{"formula": "Cs3As", "sg": "P63cm", "xc": "r²SCAN+D3", "volume per atom [Å^3/atom]": 46, "measured": "volume 46.77 Å³/atom (293 K, diffraction)"}
{"formula": "gallium arsenide (GaAs)", "xc": "LAK", "volume per atom [Å^3/atom]": 24, "measured": "volume 22.59 Å³/atom (diffraction)"}
{"formula": "CaZn2N2", "sg": "P-3m1", "xc": "r2SCAN", "volume per atom [Å^3/atom]": 12}
{"formula": "K3GdF6", "sg": "P21/c", "xc": "r²SCAN+D3", "volume per atom [Å^3/atom]": 19}